Calculated properties

crystal	symmetry	system	method	formation energy per atom [eV per atom]	observed
Ga1 N5 O14	C2	-	r2SCAN+D4	-0.44	-
B2 Cu1 Ir4	C2/m	-	DFT-r2SCAN	-0.12	-
Hf1 Ni1 Te2	P3m1	-	DFT-r2SCAN	-0.82	-
As2 Ge1 S1	Pmn2<sub>1</sub>	-	r2SCAN+rVV10	-0.14	-
Pd1 Te4 Y5	Cmcm	no spin	DFT-r2SCAN	-1.40	-
Rh2 Se3	Pbcn	-	DFT-r2SCAN	-0.51	-
VO2F	Cc	-	r2SCAN+rVV10	-2.67	-
Hf1 Ni1 P1	Pnma	-	DFT-r2SCAN	-1.11	-
Al6 H4 Li5	R-3m	-	r2SCAN+rVV10	-0.24	-
N1 S1 Ta1	Pmmn	-	r2SCAN+rVV10	-1.20	-
Ga2 I4 Mg1	C2/m	-	r2SCAN+rVV10	-0.67	-
Fe1 Pb2 Zr6	P-62m	-	DFT-r2SCAN	-0.24	-
Ba2N2Te	C2/m	-	r2SCAN+D3	-1.20	-
Cu1 I1 Mo3 Te3	P-1	-	r2SCAN+D4	-0.23	-
Pd20 Si6 Y3	Fm-3m	-	DFT-r2SCAN	-0.83	-
La4 Rh3	I-43d	-	DFT-r2SCAN	-0.74	-
K2 O9 Ta2 W1	Cm	no spin	DFT-r2SCAN	-2.74	-
Cl1 K1 O2 Se1	P2<sub>1</sub>/m	-	DFT-r2SCAN	-1.29	-
Co1 Ge1 Hf1	P-62m	-	DFT-r2SCAN	-0.63	-
Bi1 I1 Te1	P3m1	-	r2SCAN+rVV10	-0.41	formation enthalpy -82.58 kJ/mol (298 K, EMF data of Aliev and Babanly 2008)
Li2 Pt1 Sb1	F-43m	-	DFT-r2SCAN	-0.73	-
LiYTe2	R-3m	-	r2SCAN+rVV10	-1.53	-
Zn4TeO7	F-43m	-	DFT-HSE06	-1.27	-
Ge2 Ir1 Sr1	Cmcm	-	DFT-r2SCAN	-0.66	-
Cl2 Li1	P4<sub>2</sub>/mnm	-	r2SCAN+rVV10	-1.15	-
cubic Nb<sub>3</sub>Sn	-	-	DFT-r2SCAN	-0.23	NbSn0.3333 (alloy, Pm-3n): formation enthalpy -21.59 kJ/mol (298 K, Knudsen effusion mass spectrometry at high temperature)
F6 Sb1 Tl1	R-3	-	r2SCAN+rVV10	-2.50	-
B2 Br1 Cl1 Se6 Tl8	Amm2	-	DFT-r2SCAN	-0.54	-
Al5 Ti2 Zn1	I4/mmm	-	DFT-r2SCAN	-0.42	-
La1 Ni2 P2	I4/mmm	-	DFT-r2SCAN	-1.06	-
CsIn2Sb2	I4/mmm	-	r2SCAN+rVV10	-0.40	-
LiAg2H3S3	Cm	-	DFT-r2SCAN	-0.35	-